Simulation summary

According to PET-MAD-S 1.6 (machine-learned potential), cubic Rb [Im-3m, No. 229] has an average volume per atom of 93.7 Å^3/atom. Experiment gives it a volume of 88.14 Å³/atom (77 K, diffraction). According to DFT-PBEsol, alpha-quartz SiO2 [P3221] has a relative energy (anatase structure taken as zero) of -125.1 meV/atom. At the DFT-PBEsol level, orthorhombic RuCo2PdSi8 [Pmmm, No. 47] (at a pressure of 8 GPa) shows a maximum first-shell Si–neighbour separation r_max of 2.654 Å and a relative volume variation of -4.210 %. According to DFT-PBEsol, trigonal ScYAl2O6 [P-3m1, No. 164] has a direction-averaged hole mass mh (harmonic mean) of 1.166 m_0. According to DFT (LDA), wurtzite BP [P63mc, No. 186] has a mass per unit volume of 3.048 g/cm3, a ⟨dNN⟩ of 1.943 Å, a lattice constant a of 3.164 Å, a unit-cell parameter c of 5.251 Å and a mean distance between the boron site and the 4 closest atoms of 1.948 Å. In the lab, BP (sphalerite, F-43m) shows a density of 2.97 g/cm³ (theoretical (X-ray) density). According to DFT-PBE, orthorhombic LiZrNbAg [Pmm2, No. 25] (biaxial ε∥ = +2%, (100) plane) has a lattice constant a of 2.740 Å, a length of lattice vector b of 4.540 Å, a unit-cell parameter c of 12.09 Å, a mass per unit volume of 6.600 g/cm3, a ⟨dNN⟩ of 2.701 Å and a minimum first-shell coordination distance d_min of Li of 2.652 Å. At the r2SCAN+rVV10 level, orthorhombic ordered Si1.5Ge0.5C [Imm2, No. 44] shows a density of states within about 0.2 eV of the Fermi energy of 0.122 states/eV per atom. According to r2SCAN+rVV10, MgO has an average electron effective mass of 0.37 m_0. According to PW91, orthorhombic W2MoSi6 [C222, No. 21] (uniaxial ε_[100] = +1.5%, ε⊥ = 0) has a theoretical Eg of 0.00 eV. At the DFT (LDA) level, Ag2PdP2O7 [C2/c] (-1% biaxial strain in the (010) plane) shows a theoretical Eg of 1.15 eV. According to PET-OMat-S+D3(BJ) (machine-learned potential), monoclinic ordered Sb2S1.5Te1.5 [C2/m, No. 12] (at a pressure of 3 GPa) has an average volume per atom of 26.4 Å^3/atom. At the DFT-PBE level, tetragonal Mn2Cd2Sn [P-4, No. 81] shows an E_form of 0.39 eV/atom. At the DFT-PBEsol level, tetragonal Sr2HfTiO6 [P4/mmm, No. 123] (biaxial ε∥ = -1.5%, (001) plane) shows an out-of-plane strain normal to (001) of 0.770 %. According to rSCAN, trigonal YOF (initialized in the C2/m phase) has a theoretical Eg of 5.50 eV. In experiments on YOF (R-3m), the band gap is 7.2 eV (powder). At the DFT-PBEsol level, monoclinic ordered In0.8Al0.2P [Cm, No. 8] shows an average electron effective mass of 0.08 m_0. At the DFT-PBE level, rhombohedral Co2Ni3Si10 [R-3m, No. 166] shows a density of states within about 0.4 eV of the Fermi energy of 0.185 states/eV per atom. At the WC level, ZrNiAl-type YPdAl shows a theoretical Eg of 0.00 eV. At the DFT (LDA) level, rhombohedral Sb2Te3 [R-3m, No. 166] (biaxial ε∥ = -4.5%, (0001) plane) shows a strain energy of 30.68 meV/atom and a mean in-plane stress (negative in compression) of -3.587 GPa. At the PET-OMat-S (machine-learned potential) level, orthorhombic LiCaN [Pnma, No. 62] (biaxial ε∥ = -1%, (001) plane) shows a strain energy of 1.258 meV/atom and a mean in-plane stress (negative in compression) of -1.421 GPa. At the PET-OMat-S+D3(BJ) (machine-learned potential) level, K2Ag2SeTe [P4mm] (+1.6% uniaxial strain along [001]) (remark: without LO-TO splitting) shows a highest-frequency Γ mode without LO–TO splitting of 148 cm-1. According to DFT-PBEsol, Pd2GaAl3 [Fmm2] has a mass per unit volume of 6.294 g/cm3, a ⟨dNN⟩ of 2.606 Å, a lattice constant a of 5.297 Å, a length of lattice vector b of 8.527 Å, a unit-cell parameter c of 8.492 Å and a mean distance between the gallium site and the 15 closest atoms of 3.019 Å. According to DFT-PBE, beta-Si3N4 [P63/m, No. 176] (biaxial ε∥ = -0.75%, (0001) plane) has an out-of-plane strain normal to (0001) of 0.315 %. According to DFT-r2SCAN, ferruccite (NaBF4) [Cmcm] has a static k value of 4.1. According to PET-OMAD-S (machine-learned potential), Hf5Zr2C7 [C2/m] has an average volume per atom of 12.4 Å^3/atom. According to DFT-PBEsol, orthorhombic MgCdHF3 [Cmcm, No. 63] (biaxial ε∥ = +0.5%, (001) plane) has a lattice constant a of 6.961 Å, a length of lattice vector b of 6.514 Å, a unit-cell parameter c of 6.624 Å, a mass per unit volume of 4.306 g/cm3, a ⟨dNN⟩ of 1.907 Å and a minimum first-shell coordination distance d_min of H of 1.784 Å. At the DFT-r2SCAN level, trigonal FeNi5 [P-3m1, No. 164] shows a density of states within about 0.2 eV of the Fermi energy of 1.160 states/eV per atom, a spin polarization near the Fermi level of -75.73 % and a largest local spin magnetic moment μ_spin of 3.056 Bohr magnetons. According to PBE+D3(BJ), rhombohedral Bi2InSbS6 [R3m, No. 160] has an average electron effective mass of 0.23 m_0. At the DFT-PBE level, cubic NiFe [Pm-3m, No. 221] (at a pressure of 7.5 GPa) shows a magnetic moment per atom of 1.72 μB/atom. In the lab, Fe0.5Ni0.5 (alloy, Fm-3m) at ambient pressure shows a saturation moment per atom of 1.56 μB (single crystal, 300 K, disordered, volume magnetization). According to MACE-MPA-0 (machine-learned potential), cubic Sr2ZnMoO6 (biaxial ε∥ = +0.75%, (110) plane) has a strain energy of 1.071 meV/atom and a mean in-plane stress (negative in compression) of 1.746 GPa. According to SevenNet-l3i5 (machine-learned potential), WMnO4 [Cmmm] has a lowest zone-center optical phonon frequency (negative if imaginary) of 36.15 cm-1. At the PBE+D3(BJ) level, rhombohedral ordered In0.25Ga0.75P [R3m, No. 160] shows an average volume per atom of 21.7 Å^3/atom. According to r2SCAN+rVV10, trigonal NbMoSSe3 [P3m1, No. 156] (remark: doubtful: it includes the strain energy of another functional's geometry) has an E_form of -0.90 eV/atom.